DFT results

compound	space group	case	theory	remark	result	expt.
Ni2ZnGa	-	film with its surfaces parallel to the (110) planes, with a thickness of about 8 Å	DFT (PBE)	-	work function φ 4.72 eV	-
trigonal WSSe	P-3m1	-	DFT (LDA)	doubtful: it includes the strain energy of another functional's geometry	E_f -0.80 eV per atom	-
rhombohedral AgBiS2 (silver bismuth sulfide)	R-3m	(11-20)-oriented surface, 8.0 Å thick film	HSE06@PBE	-	calculated energy gap 1.46 eV	bulk AgBiS2 (alloy, Fm-3m): band gap 0.79 eV (photothermal deflection spectroscopy)
B1 scandium monosulfide	-	(001)-oriented surface, 12.9 Å thick film	DFT (r2SCAN)	-	work function φ 2.70 eV	-